r2SCAN+rVV10 gives antiperovskite Yb3PbO an average volume per atom of 21.6 Å^3/atom. Experiment gives it a volume of 22.94 Å³/atom (diffraction).
DFT-r2SCAN gives stannite Cu2CdSnTe4 an average volume per atom of 30.2 Å^3/atom.
DFT-PBE gives rhombohedral Tm3O3(BO3) (R-3) an average volume per atom of 12.3 Å^3/atom.
r2SCAN+U predicts that tetragonal chromium(III) tantalate (I41md) has an average volume per atom of 10.9 Å^3/atom.